Calculated properties

| formula | space group | system | method | remark | result | measured |
|---|---|---|---|---|---|---|
| ordered Ba0.5Ca0.5CuAg | P-3m1 | - | hybrid DFT (HSE06) | - | elastic constant C33 35.34 GPa; elastic constant C44 19.07 GPa; Poisson's ratio ν_H in the Hill approximation 0.322; polycrystalline longitudinal sound velocity 3.186 km/s; transverse sound velocity v_t of the polycrystalline aggregate 1.634 km/s; Debye characteristic temperature from elastic data 186.3 K | - |
| Mn4Al4Si3Ge | I4mm | - | DFT (PBEsol) | - | ΔH_mix relative to MnAlGe (P4/nmm) and MnAlSi (P4/nmm) 0.793 meV per atom; Poisson's ratio ν_H in the Hill approximation 0.295; polycrystalline longitudinal sound velocity 7.060 km/s; transverse sound velocity v_t of the polycrystalline aggregate 3.805 km/s; Debye characteristic temperature from elastic data 527.0 K | - |
| InAuBaGe2 | I4mm | - | DFT (LDA) | - | V/N 23.3 Å^3/atom | - |
| ordered Ba0.5Sr0.5C2 | P-1 | - | DFT (LDA) | - | electron band mass 0.50 m_0 | - |
| RbBrF2 | R-3m | - | SevenNet-l3i5 (machine-learned potential) | doubtful: it relaxed to a cell whose proportions differ from the given one's by over 8% | bulk modulus B 14 GPa | - |
| Hf2PdSb3 | P-4m2 | - | DFT (r2SCAN) | without LO-TO splitting | highest Γ-point phonon frequency 173 cm^-1 | - |
| MgS2 | R-3m | - | DFT (PBEsol) | doubtful: it relaxed to a cell whose proportions differ from the given one's by over 8% | static relative permittivity 9.2 | - |
| Ca4As2HBr | R-3m | - | DFT (r2SCAN) | - | static relative permittivity 30.5 | - |
| Cu2Ba | P6/mmm | - | DFT (LDA) | - | elastic constant C13 36.80 GPa; elastic constant C33 72.22 GPa; elastic constant C44 26.94 GPa; Poisson's ratio ν_H in the Hill approximation 0.300; polycrystalline longitudinal sound velocity 3.630 km/s; transverse sound velocity v_t of the polycrystalline aggregate 1.941 km/s | - |
| SnCd2S2Te | P3m1 | - | DFT (PBEsol) | - | electron band mass 0.22 m_0 | - |
| SrCo2Sn2 | I4/mmm | - | r²SCAN-L | - | density of states within about 0.2 eV of the Fermi energy 0.672 states/eV per atom | - |
| Ni2B | I4/mcm | -2.4% uniaxial strain along [001] | HISS | - | density of states within about 0.2 eV of the Fermi energy 0.353 states/eV per atom; energy difference ΔE with respect to the unstrained lattice 5.000 meV per atom; σ (uniaxial, tension positive) -7.516 GPa | - |
| MgCa2Te3 | P-3m1 | - | PET-OMAD-S (machine-learned potential) | - | shear modulus (VRH average) 27.01 GPa; modulus of elasticity (Hill average) 66.95 GPa; elastic constant C11 76.78 GPa; elastic constant C12 24.08 GPa; elastic constant C13 27.82 GPa; elastic constant C33 72.11 GPa | - |
| ordered In0.5Ga0.5As0.5P0.5 | P-4m2 | - | DFT (r2SCAN) | - | lowest optical phonon frequency at Γ (imaginary shown as negative) 52.50 cm^-1 | - |
| CoSrO6I | P312 | - | DFT (r2SCAN) | - | V/N 13.2 Å^3/atom | - |
| SrCa2SiCl2 | Immm | on the lattice of SrPb2SiCl2 | r²SCAN+rVV10 | doubtful: the gap is so narrow that the bands may be crossed or inverted | calculated smallest direct gap 0.144 eV | - |
| InHg2AgSe4 | I-42m | - | DFT (PBEsol) | - | bulk modulus B 53 GPa | - |
| Pd3K2Se4 | Fmmm | - | hybrid DFT (HSE06) | - | D_calc 4.955 g/cc; mean nearest-neighbour distance 2.711 Å; cell parameter a 6.437 Å; cell length b 10.98 Å; length of lattice vector c 13.53 Å; mean bond length between the K site and its 17 nearest neighbours 3.804 Å | - |
| ordered ScAuSn0.5Ge0.5 | P-4m2 | - | PET-OMat-S (machine-learned potential) | - | direction-averaged lattice contribution to the thermal conductivity at room temperature 7.225 W/(m·K); lattice contribution to the thermal conductivity normal to the c axis at room temperature 7.272 W/(m·K); c-axis κ_lat at room temperature 7.130 W/(m·K); average lattice thermal conductivity of the isotopically pure crystal at room temperature 7.259 W/(m·K) | - |
| GaAgRhIr | F-43m | on the lattice of IrRhZnGa | DFT (r2SCAN) | - | density of states within about 0.2 eV of the Fermi energy 0.842 states/eV per atom; average v_F 4.196 10⁵ m/s | - |
| La2PTe | P4/mmm | - | WC | - | density of states within about 0.2 eV of the Fermi energy 0.390 states/eV per atom; average v_F 6.667 10⁵ m/s | - |
| BaCu2GaS4 | I-42m | - | DFT (r2SCAN) | - | formation enthalpy -1.00 eV per atom | - |
| GaCuCl4 | I-4 | -1% biaxial strain in the (001) plane | DFT (PBEsol) | - | V/N 24.9 Å^3/atom | unstrained GaCuCl4 (P-42c): volume 24.90 Å³/atom (288 K, diffraction) |
| Bi3In3S2Se2Te5 | Cm | - | PET-MAD-S 1.6+D3(BJ) (machine-learned potential) | - | highest phonon frequency at q = 0 for the cell used in the calculation 262.0 cm^-1 | - |
| In5P4Sb | I-4m2 | -1% biaxial strain in the (001) plane | HSE12 | - | calculated smallest direct gap 0.961 eV | - |
| orthorhombic MgSiN2 | Pna21 | +1.5% biaxial strain in the (100) plane | MS-PBEl | - | energy difference ΔE with respect to the unstrained lattice 4.912 meV per atom; half-trace of the in-plane stress tensor (compression negative) 5.195 GPa | - |
| BSe | P63mc | - | rev-vdW-DF2 | - | V/N 14.9 Å^3/atom | - |
| SiP | R-3m | - | PET-OMAD-S+D3(BJ) (machine-learned potential) | - | V/N 18.7 Å^3/atom | SiP (Cmc21): volume 20.64 Å³/atom (293 K, diffraction) |
| ZnAgZr2 | Pmm2 | - | hybrid DFT (HSE06) | - | calculated band gap 0.00 eV | - |
| GdTaO4 | P2/c | +1% biaxial strain in the (001) plane | PET-OMat-S (machine-learned potential) | without LO-TO splitting | highest Γ-point phonon frequency 771 cm^-1 | - |
| Ta5NbC4 | P4/m | - | AM05 | - | formation enthalpy -0.22 eV per atom | - |
| SrBi2O4 | R-3m | +3% uniaxial strain along [11-20] | CHGNet 0.3.0+D3(BJ) (machine-learned potential) | - | lowest optical phonon frequency at Γ (imaginary shown as negative) 39.41 cm^-1 | - |